Computed values

Compound, Space group, Case, Method, Result, experimental value
Ga23In8IrO48, No. 1, -, G0W0 with spin-orbit coupling, calculated band gap 1.97 eV, -
La2Ce2TiN5, Immm, -, PBEsol, shear modulus G 77 GPa; E-modulus 194 GPa, -
LiPTc, No. 129, -, PBEsol, ΔEf -0.56 eV/atom, -
AsGe9Mg8N31Sn7Zn8, No. 1, -, HSEsol, cell volume per atom 12.4 Å³/atom, -
silver tantalate, No. 148, (10-17) slab, r2SCAN, surface energy per unit area 0.53 J/m^2, -
Ca3TeO6, P-31c, -, r2SCAN, cell volume per atom 14.4 Å³/atom, -
L12 Pd3Sn, -, -, r2SCAN, ΔEf -0.50 eV/atom, -
Ba2C4LaN8Na, No. 89, -, HSE06, calculated Eg^dir 3.34 eV; calculated band gap with SOC 3.11 eV, -
6H-barium metatitanate, -, -, r2SCAN, cell volume per atom 13.2 Å³/atom, "volume = 13.21 Å³/atom (296 K, diffraction)"
AlB5Cr4, No. 63, -, r2SCAN, incompressibility 233 GPa, -
AuCo2PtTa3, No. 65, -, r2SCAN, density 16.01 g/cc; decomposition energy (negative if stable) 56 meV per atom; atomization energy per atom 6.32 eV/atom; D(EF) 0.50 per eV per atom, -
Ga3Ge8Hf6, No. 1, -, "a learned potential, on a structure that the potential relaxed and DFT didn't", "MLIP-relaxed volume (no DFT relaxation) 18.25 Å³/atom; E_f (MLIP energy and geometry, not DFT-relaxed) -0.491 eV/atom; machine-learned force field energy above the hull of competing phases (MLFF-optimised geometry, not optimised by DFT) 85 meV per atom", -
O11Sr3Ti4, No. 65, -, r2SCAN, ΔEf -3.40 eV/atom, -
K2ZnSi4, P-4m2, -, HSE06, ΔEf 0.09 eV/atom, -
KRhSe4Zn2, No. 164, -, HSE06, ΔEf -0.89 eV/atom, -
barium hexafluoroiridate(IV), No. 148, (11-20) slab, the study of adsorption in HSE06 (starting from r2SCAN's structures), E_ads(H) from HSE06 -0.93 eV, -
Cd2InLiTe4, No. 82, -, HSE06+D3, calculated Eg^dir 1.98 eV; calculated band gap with SOC 1.68 eV; density 5.56 g/cc; decomposition energy (negative if stable) -1 meV per atom, -
Hf25Pd3Ge12, P-31m, -, r2SCAN, cell volume per atom 19.1 Å³/atom, -
Ba7Na2S7Si2, No. 157, -, r2SCAN, cell volume per atom 31.3 Å³/atom, -
Co3Si, No. 65, (010) slab, r2SCAN, surface energy per unit area 1.92 J/m^2, -
Al3Ge4Pt4, No. 166, -, r2SCAN, density 10.23 g/cc; decomposition energy (negative if stable) 58 meV per atom; atomization energy per atom 5.09 eV/atom; D(EF) 0.20 per eV per atom, -
Ga2Ge2O7, C2/c, interstitial H, the study of a defect in DD-RSH-CAM (with r2SCAN's lattice and size correction), donor level below the CBM (DD-RSH-CAM) 0.87 eV; acceptor charge transition level (CTL) of the defect above EV in DD-RSH-CAM 6.17 eV; deepest defect level from the nearest band edge (DD-RSH-CAM) 0.87 eV; DD-RSH-CAM formation energy of H_i⁺ at the VBM referenced to H2 gas -4.33 eV, -
CsDyMgSe3, Cmcm, -, r2SCAN, incompressibility 25 GPa, -
CoScCrO4, P4122, -, r2SCAN, "maximum local magnetic moment 2.43 μB; μ0M 0.00 T; lowest energy among non-FM spin configurations, referenced to FM -68 meV per magnetic atom", -